Simulation summary

formula & symmetry & method & atomic volume [Å3/atom] & experiment \\
\hline
Ag$_{2}$CO$_{3}$ (silver carbonate) & #11 & r2SCAN & 13 & volume = 12.57 Å³/atom (diffraction) \\